formula & space group & system & theory & remark & result & experiment \\
\hline
NiAu(CN)$_4$ & Cmcm, no. 63 & - & r2SCAN+rVV10 & - & maximum magnetic moment on an individual atom 0.53 μ_B; saturation magnetization 0.00 T; min(E$_{non}$-FM) − E$_{FM}$ -5 meV per magnetic atom & - \\
HfTa$_5$C$_4$ & C2/m, no. 12 & - & r2SCAN meta-GGA & - & elongation of the Wulff shape 1.08; Wulff shape flatness 1.02; surface area fraction of the dominant form on the equilibrium crystal shape 56 %; ⟨γ⟩_Wulff 2.48 J/m²; nanoparticle formation energy (size 5 nm) -0.404 eV/atom; sphericity of the Wulff shape 0.87 & - \\
KNaGdTaO$_5$ & P4/nmm, no. 129 & - & r2SCAN meta-GGA & the magnetic order is undecided & maximum magnetic moment on an individual atom 6.90 μ_B; saturation magnetization 0.62 T; min(E$_{non}$-FM) − E$_{FM}$ 0.0 meV per magnetic atom & - \\
TiNb$_3$Sn$_2$C$_2$ & P3m1, no. 156 & He$_\text{i}$ & r2SCAN meta-GGA & in a cell of 24 atoms & E$_{bind}$ (single He interstitial) -3.10 eV; relaxation volume of one He interstitial 10.4 Å3 & - \\
Sc$_{23}$MoSe$_{24}$S$_{24}$ & P1, no. 1 & - & HSEsol & - & formation enthalpy -1.6 eV/atom & - \\
La$_2$MgPd$_2$ & P4/mbm, no. 127 & (211) surface plane & r2SCAN meta-GGA & - & E$_{surf}$ 0.9 J/m² & - \\
Y$_2$ZnO$_4$ & Fd$\bar{3}$m, no. 227 & - & r2SCAN meta-GGA & - & calculated band gap 3.2 eV & - \\
DyCoSn & Pnma, no. 62 & - & r2SCAN+rVV10 & 4f moments left out & maximum magnetic moment on an individual atom 1.58 μ_B; saturation magnetization 0.00 T; unsigned degree of spin polarisation at E$_F$ 0.00 %; min(E$_{non}$-FM) − E$_{FM}$ -64 meV per magnetic atom & - \\
BaScO$_3$ & Pm$\bar{3}$m, no. 221 & - & HSE06 hybrid DFT & - & calculated band gap 0.0 eV & - \\
FeCo3Ni3 & P63/m & - & r2SCAN meta-GGA & - & rigidity modulus 102 GPa; Young's modulus of elasticity 264 GPa & - \\
Zr2TiN & Immm & (011) surface & DFT (PBEsol) & - & electron work function 3.6 eV & - \\
Bi8ScIr7O32 & P1 & - & r2SCANh & the magnetic order is undecided & magnetic moment per atom 0.0 μ_B/atom & - \\
KPd$_3$O$_4$ & Pm$\bar{3}$n, no. 223 & - & r2SCAN meta-GGA & - & formation enthalpy -0.8 eV/atom & - \\
Zr$_3$C$_2$ & R$\bar{3}$m, no. 166 & - & r2SCAN meta-GGA & - & bulk modulus B 144 GPa & - \\
monoclinic trinickel tetraselenide & - & - & r2SCAN+rVV10 & - & cell volume per atom 17 Å³ per atom & volume = 16.79 Å³/atom (diffraction) \\
Mg$_2$HgCdS$_4$ & I$\bar{4}$2m, no. 121 & - & DFT (PBEsol) & - & formation enthalpy -0.9 eV/atom & - \\
MgCdZn$_2$O$_4$ & I$\bar{4}$2m, no. 121 & - & r2SCAN meta-GGA & - & energy of the next band above the CBM at the same k-point, relative to the CBM 4.43 eV; smallest energy separation to the next band among states near the valence band maximum 0.04 eV; smallest principal effective mass of holes 1.31 mₑ; hole effective mass in the heaviest direction 2.13 mₑ; absolute VBM offset between spin channels 0.00 eV; splitting between the top two valence bands at the VBM 0.12 eV & - \\
Co$_2$GaGe & Fm$\bar{3}$m, no. 225 & (110) surface plane & r2SCAN meta-GGA & - & E$_{surf}$ 1.2 J/m² & - \\
Na$_3$AuSe$_2$ & R$\bar{3}$c, no. 167 & - & r2SCAN+rVV10 & - & cell volume per atom 25 Å³ per atom & - \\
ScMg$_3$Zn$_4$ & P4/mmm, no. 123 & - & r2SCAN meta-GGA & - & magnetic moment per atom 0.0 μ_B/atom & - \\
hexagonal nickel nitride & - & (0001) surface plane, spin polarization neglected & r2SCAN meta-GGA & - & electron work function 5.4 eV & - \\
2H-tungsten disulfide & P6$_3$/mmc, no. 194 & start: r²SCAN & GW (G0W0 from r2SCAN) & - & calculated band gap 1.6 eV & band gap = 1.4 eV (layered van der Waals crystal, 300 K, ionic liquid-gated ambipolar transistor transfer curves) \\
K$_3$TlPr$_4$Te$_8$ & R$\bar{3}$m, no. 166 & - & r2SCAN+rVV10 & - & formation enthalpy -1.6 eV/atom & - \\
silver tricyanomethanide & Ima2, no. 46 & - & r2SCAN+rVV10 & - & bulk modulus B 29 GPa & - \\
Ca$_5$V$_3$O$_{13}$ & P6$_3$/m, no. 176 & - & r2SCAN meta-GGA & - & maximum magnetic moment on an individual atom 0.88 μ_B; saturation magnetization 0.00 T; min(E$_{non}$-FM) − E$_{FM}$ -12 meV per magnetic atom & - \\
K2NiF4-type calcium orthogermanate & - & - & r2SCAN meta-GGA & - & bulk modulus B 155 GPa & - \\
Nb2Mo3Ga3 & P63/mcm & - & r2SCAN meta-GGA & - & formation enthalpy 0.0 eV/atom & - \\
CaInO$_2$Cl & C2/m, no. 12 & - & r2SCAN+rVV10 & - & conduction-band density of states effective mass 0.42 mₑ; density of states effective mass of holes m$_{dh}$ 14.46 mₑ; minimum energy separation to the next conduction band for states near the CBM 2.80 eV; electron effective mass in the lightest direction 0.37 mₑ; heaviest principal electron mass 0.52 mₑ; energy of the lowest opposite-spin conduction state above the conduction band minimum 0.00 eV & - \\
NaYMgWO6 & P21 & - & r2SCAN meta-GGA & - & bulk modulus B 141 GPa & - \\
chalcopyrite silver aluminium sulfide & - & (110) surface plane & the study of adsorption in HSE06 (starting from r2SCAN's structures) & - & ΔE_H* (HSE06) 0.84 eV & - \\
YPtSi & Pnma, no. 62 & - & r2SCAN meta-GGA & - & formation enthalpy -1.3 eV/atom & - \\
BaO$_3$ & Aea2, no. 41 & - & r2SCAN meta-GGA & - & static permittivity ε$_s$ in the screened Coulomb potential of a point charge 9.8 & - \\